compound & space group & functional & remark & isotropic shear modulus [GPa] & isotropic Young's modulus [GPa] & isotropic Poisson's ratio & elastic constant C11 [GPa] & elastic constant C12 [GPa] & elastic constant C13 [GPa] & experimental value \\
\hline
cubic BaTiO3 & Pm-3m & DFT-r2SCAN & - & 119 & 293 & 0.230 & 315 & 114 & 114 & Young's modulus 120 GPa (cubic, ceramic, above Tc), C11 214 GPa (cubic), C12 140 GPa (cubic); BaTiO3 (P4mm): Poisson's ratio 0.31 (ceramic, density 5.5 g/cm3); BaTiO3 (tetragonal, P4mm): shear modulus 67 GPa (polycrystal, 293 K, isotropic average from single-crystal data) \\
EuO & Fm-3m & r²SCAN+rVV10 & - & 67.6 & 168 & 0.245 & 232 & 49.4 & 49.4 & C11 190 GPa (ultrasonic velocity), C12 42.5 GPa (78 K) \\
KNbO3 & Pm-3m & optB88-vdW & - & 117 & 290 & 0.236 & 399 & 75.0 & 75.0 & C11 255 GPa (cubic perovskite), C12 80 GPa (cubic perovskite) \\
Na3Li(SO4)2·6H2O & R3c & DFT (LDA) & - & 18.2 & 47.7 & 0.310 & 69.0 & 30.3 & 27.5 & - \\
Mg10Si3O14(OH)4 & Pnn2 & DFT-r2SCAN & - & 99.5 & 245 & 0.231 & 282 & 69.2 & 95.3 & Mg10Si3O14(OH)4 (superhydrous B, Pnnm): shear modulus 96.99 GPa (Hill average of single-crystal elastic constants), Poisson's ratio 0.24 (Hill average of single-crystal elastic constants) \\
rock-salt TiC & - & rev-vdW-DF2 & - & 186 & 450 & 0.210 & 540 & 118 & 118 & shear modulus 187 GPa (single-crystal shear modulus on the glide plane), Young's modulus 462 GPa (5% porosity), Poisson's ratio 0.186, C11 500 GPa (cubic, single crystal, 298 K), C12 110 GPa (single crystal) \\
lacunar spinel GaV4S8 & F-43m & DFT-PBEsol & - & 51.7 & 130 & 0.258 & 147 & 61.4 & 61.4 & - \\
NdB6 & Pm-3m & revPBE & - & 105 & 261 & 0.243 & 448 & 29.9 & 29.9 & C11 469 GPa (single crystal, 200 K, ultrasonic), C12 73 GPa (single crystal, 200 K, ultrasonic) \\
coloradoite (HgTe) & - & optB86b-vdW & - & 11.9 & 32.3 & 0.360 & 47.0 & 34.2 & 34.2 & shear modulus 14.7 GPa, Young's modulus 39.4 GPa (290 K, Hill average from single-crystal stiffnesses), Poisson's ratio 0.344 (isotropic average of measured elastic constants), C11 53.6 GPa (cubic), C12 38.1 GPa (zincblende, 290 K) \\
BN & F-43m & vdW-DF2 & - & 365 & 811 & 0.109 & 759 & 139 & 139 & shear modulus 405 GPa (cubic (c-BN)), Young's modulus 890 GPa (cubic, polycrystal, sintered single-phase compact), Poisson's ratio 0.15 (cubic), C11 820 GPa (cubic, 298 K), C12 190 GPa (cubic (c-BN)) \\
cubic Laves phase LaAl2 & Fd-3m & r²SCAN+rVV10 & - & 49.2 & 120 & 0.220 & 150 & 32.3 & 32.3 & C11 144 GPa \\
hexagonal La2O3 & - & r²SCAN+rVV10 & - & 45.6 & 122 & 0.338 & 219 & 131 & 88.8 & - \\
matlockite-type SrClF & - & revTPSS & - & 26.3 & 67.3 & 0.279 & 89.0 & 26.4 & 38.5 & C11 93.8 GPa (ultrasonic and Brillouin scattering), C12 29.6 GPa (ultrasonic and Brillouin scattering) \\
B4 ZnO & - & BLYP & - & 45.5 & 121 & 0.331 & 185 & 94.9 & 79.8 & shear modulus 46.8 GPa (zincite, single crystal, 298 K), Young's modulus 124 GPa (298 K), Poisson's ratio 0.348 (ceramic, 298 K, 1.8% porosity), C11 209 GPa (single crystal), C12 117.7 GPa (300 K), C13 105 GPa (wurtzite) \\
Y3Ga5O12 garnet & - & DFT-HSE06 & - & 90.8 & 232 & 0.277 & 286 & 117 & 117 & shear modulus 92 GPa (garnet, single crystal, average from measured elastic constants, Brillouin scattering), Young's modulus 235 GPa (garnet, single crystal, average from measured elastic constants, Brillouin scattering), Poisson's ratio 0.28 (garnet, single crystal, average from measured elastic constants, Brillouin scattering), C11 290.3 GPa (garnet, single crystal, 300 K), C12 117.3 GPa (ultrasonic velocities) \\
monazite-type PbCrO4 & - & HSE06+D3 & D3 may have made this false & 22.2 & 57.7 & 0.298 & 104 & 17.8 & 30.6 & - \\
skutterudite RhSb3 & - & AM05 & - & 56.3 & 142 & 0.262 & 192 & 53.3 & 53.3 & - \\
CoBr2 & P-3m1 & MS2 & - & 7.57 & 19.3 & 0.273 & 63.9 & 21.7 & 4.6 & - \\
rock-salt YbAs & - & DFT (LDA) & - & 36.8 & 94.3 & 0.280 & 185 & 14.5 & 14.5 & C11 250.5 GPa (NaCl structure, single crystal, Brillouin scattering), C12 147.8 GPa (NaCl structure, single crystal, Brillouin scattering) \\
rock-salt KBr & Fm-3m & HSEsol & - & 8.49 & 21.6 & 0.273 & 37.8 & 4.9 & 4.9 & shear modulus 7.8 GPa (polycrystal, 298 K), Young's modulus 27 GPa, Poisson's ratio 0.276 (rock salt, single crystal, 300 K, Hill average of single-crystal constants, ultrasonic pulse), C11 35 GPa (single crystal, 298 K, adiabatic), C12 5.8 GPa (adiabatic) \\
hcp Ru & P63/mmc & RPBE & - & 188 & 465 & 0.239 & 541 & 171 & 160 & shear modulus 173 GPa (hcp, 298 K, annealed), Young's modulus 430 GPa, Poisson's ratio 0.251 (hcp), C11 562.6 GPa (hcp, single crystal, 298 K, adiabatic), C12 188 GPa, C13 168 GPa (hexagonal, single crystal, 298 K) \\
fcc Ca & - & r²SCANh & - & 10.1 & 25.5 & 0.259 & 23.3 & 14.8 & 14.8 & shear modulus 7.85 GPa (fcc (A1)), Young's modulus 21 GPa (fcc), Poisson's ratio 0.31 (fcc, polycrystal, derived from measured elastic moduli), C11 28 GPa, C12 18.22 GPa (inelastic neutron scattering) \\
reedmergnerite (NaSi3BO8) & - & SCAN & - & 51.1 & 125 & 0.228 & 230 & 15.3 & 48.3 & - \\
α-Sr3(PO4)2 & R-3m & rVV10 & - & 46.5 & 120 & 0.289 & 153 & 65.4 & 55.8 & - \\
α-Mg3Bi2 & P-3m1 & revPBE & - & 13.4 & 35.7 & 0.328 & 57.0 & 29.8 & 18.6 & shear modulus 13.4 GPa (resonant ultrasound spectroscopy), Young's modulus 36 GPa (by resonant ultrasound spectroscopy) \\
rhombohedral Sb & R-3m & DFT-PBEsol & - & 31.2 & 76.1 & 0.220 & 105 & 25.4 & 27.8 & shear modulus 20 GPa (trigonal), Young's modulus 77.9 GPa (as-cast), Poisson's ratio 0.251, C11 99.4 GPa (295 K, quoted from Pace et al.), C12 34.5 GPa (single crystal, 295 K), C13 26.15 GPa (trigonal, single crystal) \\
gahnite (ZnAl2O4) & - & revPBE+D3 & - & 100 & 257 & 0.280 & 279 & 154 & 154 & shear modulus 95.1 GPa (gahnite, Voigt-Reuss-Hill average, Brillouin scattering), Young's modulus 242 GPa (spinel, ceramic, fully dense), C11 295 GPa (spinel, single crystal, 298 K, Brillouin scattering), C12 163 GPa (spinel, single crystal, 298 K, Brillouin scattering) \\
Cr2GaC & P63/mmc & BLYP & - & 90.5 & 223 & 0.231 & 252 & 70.0 & 85.9 & - \\
Ti2GeC MAX phase & - & RPBE & - & 101 & 247 & 0.217 & 272 & 71.3 & 87.6 & - \\
brownmillerite Sr2Co2O5 & Ima2 & r²SCAN0 & - & 59.1 & 153 & 0.295 & 194 & 102 & 84.1 & - \\
PrAlO3 & R-3c & B3LYP & - & 121 & 300 & 0.241 & 360 & 124 & 89.4 & - \\
awaruite (FeNi3) & - & LAK & - & 98.4 & 249 & 0.263 & 259 & 133 & 133 & C11 250.8 GPa (rectangular parallelepiped resonance), C12 148 GPa (298 K) \\